First-principles data

Task: estimate the r2SCAN result for Mg₂Zn₄SeS₄Te [Cm].
Answer: mean atomic volume 22.5 Å³/atom

Q: What does PET-OMat-S (machine-learned potential) give for Zr₂WCr₃ [R3̄m]?
A: The mean atomic volume is 16.0 Å³/atom.

Q: What does MACE-MPA-0 (machine-learned potential) give for Ag2Al2SSe3 [C2]?
A: The mean atomic volume is 24.5 Å³/atom.

Task: estimate the PET-OMat-S (machine-learned potential) result for AgInSe2 [R-3m].
Answer: mean atomic volume 23.0 Å³/atom
In the lab, AgInSe2 (I-42d) shows a volume of 27.27 Å³/atom (diffraction).

Task: estimate the r2SCAN result for InGa3N2As2 [R3m].
Answer: mean atomic volume 17.8 Å³/atom

Task: estimate the PBEsol result for Pd₈GaTe₂ [P1̄] (remark: doubtful: it relaxed to a cell whose proportions differ from the given one's by over 8%).
Answer: mean atomic volume 16.2 Å³/atom

Task: estimate the MACE-MPA-0 (machine-learned potential) result for PtB [Fmmm].
Answer: mean atomic volume 13.8 Å³/atom
In experiments on PtB (P63/mmc), the volume is 9.91 Å³/atom (diffraction).

Task: estimate the r2SCAN result for BaTiV₂O₈ [C2/m].
Answer: mean atomic volume 15.3 Å³/atom